Calculated properties

We ran PBE on a 2D slab of InSbTe3 (+3% biaxial strain in its plane) and found that its work function is 5.14 eV.
When rhombohedral ordered Ge0.75Si0.25 [R3m, no. 160] (-3% biaxial strain in the (10-10) plane) is calculated with PBEsol, the computed band gap is 0.21 eV.
When rhombohedral ordered CdS0.5Se0.5 [R3m, no. 160] (+1.5% biaxial strain in the (0001) plane, other dimensions held) is calculated with WC, the computed smallest direct gap is 0.531 eV.
We ran SevenNet-0 (machine-learned potential) on rhombohedral MnGe3SSe3 [R3m, no. 160] (remark: doubtful: it relaxed to a cell whose proportions differ from the given one's by over 8%) and found that its energy of formation is -0.21 eV per atom.
When Zn5Se4Te [I-4m2] is calculated with PBE, the energy of formation is -0.65 eV per atom.
We ran GFN1-xTB (tight binding) on orthorhombic ordered Mo0.25W0.75S2 [Imm2, no. 44] (-3% biaxial strain in the (010) plane, other dimensions held) (remark: doubtful) and found that its hole mass (harmonic mean over directions) is 0.961 m_e.
We ran PBEsol+D3 on trigonal BaZnSe2 [P3m1, no. 156] (at 0.5 GPa) and found that its computed band gap is 0.72 eV.
We ran mBJ on hexagonal Y2O3 [P-3m1, no. 164] and found that its computed smallest direct gap is 6.125 eV. Experimentally, Y2O3 (Ia-3) has a band gap of 5.6 eV (approximate value).
We ran PET-OMat-S (machine-learned potential) on PdNi3 [Pmmm] and found that its volume is 12.0 Å³ per atom.
When tetragonal CoNiCu [I4mm, no. 107] (+2% biaxial strain in the (100) plane) is calculated with PBEsol, the density of states within about 0.2 eV of the Fermi level is 0.907 states/eV per atom, the mean Fermi velocity is 3.132 10⁵ m/s, the spin polarisation near the Fermi level is -65.09 %, the largest spin moment on one atom is 1.653 μB and the mean in-plane stress, positive in tension is 7.398 GPa.
We ran MACE-MPA-0 (machine-learned potential) on tetragonal La3Ni2B2N3 [I4/mmm, no. 139] (-1.2% biaxial strain in the (001) plane) and found that its volume is 14.1 Å³ per atom. Measurements on unstrained La3Ni2B2N3 (I4/mmm) find a volume of 14.30 Å³/atom (diffraction).
When tetragonal AuGaO2 [P4mm, no. 99] is calculated with LDA (remark: doubtful), the density of states within about 0.2 eV of the Fermi level is 0.340 states/eV per atom.
When TlAlSb2 [P-4m2] is calculated with SevenNet-l3i5 (machine-learned potential), the energy of formation is -0.03 eV per atom.
When trigonal Cu2ScAlO4 [P-3m1, no. 164] is calculated with PBE, the elastic constant C33 is 434.5 GPa, the elastic constant C44 is 26.74 GPa and the hole mass (harmonic mean over directions) is 1.776 m_e.
When hexagonal Ba2CuSe3 [P-6, no. 174] is calculated with SevenNet-0 (machine-learned potential), the volume is 39.8 Å³ per atom.
We ran r²SCAN on cubic NbMn2Al [Fm-3m, no. 225] and found that its net moment is 1.06 μB per atom.
We ran PBEsol on tetragonal ordered AlAs0.5Sb0.5 [P-4m2, no. 115] (-2% uniaxial strain along [110]) and found that its energy relative to the unstrained cell is 1.973 meV/atom and its uniaxial stress, positive in tension is -1.186 GPa.
When rhombohedral LaYScAlO6 [R3, no. 146] (+2.4% biaxial strain in the (10-10) plane) is calculated with PET-MAD-S 1.6 (machine-learned potential), the energy relative to the unstrained cell is 11.86 meV/atom and the mean in-plane stress, positive in tension is 6.407 GPa.
When As2OTe2 [P4/nmm] is calculated with PBE+D3 (remark: doubtful), the density of states within about 0.2 eV of the Fermi level is 0.146 states/eV per atom.
When alpha-LiAlO2 [R-3m, no. 166] is calculated with rigid-ion Morse (force field), the volume is 7.9 Å³ per atom. Experiment gives LiAlO2 (P41212) a volume of 10.43 Å³/atom (345 K, diffraction).
We ran PBEsol on trigonal TlIn2P3 [P3m1, no. 156] (+3% uniaxial strain along [1-100]) (remark: without LO-TO splitting) and found that its top optical phonon is 318 cm⁻¹.
When cubic ordered Mg0.25Zn0.75O [P-43m, no. 215] (-1.5% uniaxial strain along [001]) is calculated with rigid-ion Morse (force field), the energy relative to the unstrained cell is 0.314 meV/atom and the uniaxial stress, positive in tension is -0.548 GPa.
When rhombohedral TiNbCN [R3m, no. 160] is calculated with PBE+D2, the density of states within about 0.2 eV of the Fermi level is 0.354 states/eV per atom and the mean Fermi velocity is 6.158 10⁵ m/s.
When cubic NaTaO3 [Pm-3m, no. 221] (+4.5% shear strain between [110] and [001]) is calculated with WC (remark: doubtful), the hole mass (harmonic mean over directions) is 1.618 m_e.
When NbN [Fm-3m] is calculated with PBE, the volume is 10.8 Å³ per atom. Measurements on it find a volume of 10.47 Å³/atom (diffraction).
When cubic WZn3 [Pm-3m, no. 221] is calculated with LDA, the computed band gap is 0.00 eV.
When hexagonal Ta3SnTe6 [P6_3/mcm, no. 193] is calculated with PBE (remark: doubtful), the density of states within about 0.4 eV of the Fermi level is 0.370 states/eV per atom.
When orthorhombic ordered InSe0.125S0.125Te0.75 [Cmm2, no. 35] (at 1.5 GPa) is calculated with PBE, the longest distance from In to its first shell of neighbours is 3.557 Å and the change in volume is -6.628 %.
We ran PBE on orthorhombic MnCoSi [Pnma] and found that its net moment is 1.15 μB per atom.
We ran PET-OMat-S (machine-learned potential) on trigonal PtCuAl [P3m1, no. 156] and found that its lowest optical phonon at the zone centre (negative if imaginary) is 87.01 cm⁻¹.
We ran WC on cubic NiInSn [F-43m, no. 216] and found that its computed band gap is 0.00 eV.
We ran PET-MAD-S 1.6 (machine-learned potential) on TiTaSi2 [R-3m] and found that its bulk modulus is 139 GPa.